AuTe2I (Pmma), under uniaxial strain of +1.5% in the [001] direction
functional: DFT (r2SCAN)
lattice constant a: 12.87 Å
lattice constant b: 4.085 Å
lattice constant c: 4.878 Å
density: 7.500 g/cm³
mean distance to the nearest neighbour: 2.888 Å
shortest distance from Au to its first shell of neighbours: 2.714 Å
experimental value: AuTe2I (Pmma): a = 12.579, b = 4.056, c = 4.741 Å (diffraction, on the paper's own axes)

Mo3WS8 (Pmm2)
functional: PBE+D3(BJ)
lattice constant a: 3.151 Å
lattice constant b: 12.10 Å
lattice constant c: 5.458 Å
density: 5.809 g/cm³
mean distance to the nearest neighbour: 2.401 Å
shortest distance from W to its first shell of neighbours: 2.399 Å

Mo2W2NbTa (Amm2), biaxial ε∥ = +0.8%, (100) plane
functional: DFT (PBEsol)
lattice constant a: 3.157 Å
lattice constant b: 4.557 Å
lattice constant c: 13.57 Å
density: 14.18 g/cm³
mean distance to the nearest neighbour: 2.722 Å
shortest distance from Mo to its first shell of neighbours: 2.697 Å

HfNI, sheet
functional: DFT (PBEsol)
lattice constant a: 3.671 Å
mean distance to the nearest neighbour: 2.440 Å
height between the outermost atoms: 6.895 Å
shortest distance from I to its first shell of neighbours: 3.041 Å
longest distance from I to its first shell of neighbours: 3.671 Å

cubic antiperovskite Li3OCl, biaxial ε∥ = +2.25%, (111) plane
functional: DFT (PBEsol)
lattice constant a: 3.888 Å
density: 2.043 g/cm³
mean distance to the nearest neighbour: 2.099 Å
shortest distance from O to its first shell of neighbours: 1.944 Å
longest distance from O to its first shell of neighbours: 1.944 Å
strain normal to the (111) plane: -0.879 %
experimental value: unstrained Li3OCl (antiperovskite, Pm-3m): a = 3.91 Å

SiGe (Pnma)
functional: DFT (PBE)
lattice constant a: 6.527 Å
lattice constant b: 3.949 Å
lattice constant c: 6.844 Å
density: 3.792 g/cm³
mean distance to the nearest neighbour: 2.403 Å
shortest distance from Si to its first shell of neighbours: 2.381 Å

Co2Sc3Si3 (Cmcm), at 5 GPa
functional: DFT (PBEsol)
lattice constant a: 3.852 Å
lattice constant b: 9.724 Å
lattice constant c: 12.55 Å
density: 4.761 g/cm³
mean distance to the nearest neighbour: 2.423 Å
shortest distance from Si to its first shell of neighbours: 2.234 Å

zinc-blende BP, under uniaxial strain of -1.5% in the [111] direction
functional: DFT (PBEsol)
lattice constant a: 4.503 Å
density: 3.041 g/cm³
mean distance to the nearest neighbour: 1.937 Å
shortest distance from P to its first shell of neighbours: 1.937 Å
longest distance from P to its first shell of neighbours: 1.954 Å
mean transverse strain: 0.151 %
experimental value: unstrained BP (zincblende, F-43m): a = 4.538 Å (298 K), density = 2.94 g/cm³